DFT results

Mg2Hg5S7 (magnesium mercury sulfide) in R3m; r2SCAN; cell volume per atom: 25.0 A^3/atom
PbCd2ZnSe4 (lead cadmium zinc selenide) in Pm; PET-MAD-S 1.6 (machine-learned potential); cell volume per atom: 28.4 A^3/atom
LaTiSi (lanthanum titanium silicide) in P4/nmm; mBEEF; cell volume per atom: 22.4 A^3/atom
AlSiP in P3m1; PBEsol+D3(BJ); cell volume per atom: 20.0 A^3/atom
Nb-Mo compound Nb4Mo in I4/m, under biaxial strain of -0.5% in the (001) plane; HSEsol; cell volume per atom: 16.9 A^3/atom
Ba-Sr-Zn-Au compound Ba2Sr2ZnAu in P-4m2; HSE06; cell volume per atom: 42.9 A^3/atom
Pd2P4S11O in P2; r2SCANh; cell volume per atom: 21.5 A^3/atom
MgGa2Se3Te in P1; PET-OMat-S (machine-learned potential); cell volume per atom: 28.2 A^3/atom
zinc-blende magnesium selenide in F-43m; PBEsol+D3(BJ); cell volume per atom: 25.3 A^3/atom
V5Pd in Cmmm; MS-B86bl; cell volume per atom: 13.5 A^3/atom
GaIn3As4 in P2/m, at 1.5 GPa; HSEsol; cell volume per atom: 21.2 A^3/atom
Ti-Nb-Al compound Ti2NbAl5 in Pmm2; MS-B86bl; cell volume per atom: 16.2 A^3/atom
Ni-Au compound NiAu3 in P4/mmm, under biaxial strain of -4.5% in the (001) plane; r2SCAN; cell volume per atom: 15.6 A^3/atom
ScZrN (scandium zirconium nitride) in P-6m2, under biaxial strain of -1.5% in the (11-20) plane; HSE06; cell volume per atom: 15.4 A^3/atom
GaPSSe3 in P1; PET-MAD-S 1.6 (machine-learned potential); cell volume per atom: 25.8 A^3/atom
Y4Se3S in Pm-3m; LDA; cell volume per atom: 21.7 A^3/atom
tetragonal lead titanate in P4mm, under biaxial strain of +1.5% in the (110) plane; SCAN+rVV10; cell volume per atom: 12.9 A^3/atom [measured: unstrained PbTiO3 (P4mm): volume = 12.68 Å³/atom (298 K, diffraction)]
Li2ZnSnSTe3 in Cm; HISS; cell volume per atom: 28.0 A^3/atom
TaC2 in P6/mmm; HSEsol; cell volume per atom: 8.8 A^3/atom
MgV2Te4 (magnesium vanadium telluride) in C2/m; HSE12; cell volume per atom: 25.7 A^3/atom
Ca4MgTe2S3 in Imm2; PBEsol; cell volume per atom: 24.9 A^3/atom
MoTaC2 (molybdenum tantalum carbide) in P6_3/mmc; LDA; cell volume per atom: 10.6 A^3/atom
Y-Zn-In compound Y2ZnIn in P4/mmm, -2.4% uniaxial strain parallel to [001]; MACE-MPA-0 (machine-learned potential); cell volume per atom: 24.7 A^3/atom
YRu2GeSi in I4mm; MACE-MPA-0 (machine-learned potential); cell volume per atom: 17.6 A^3/atom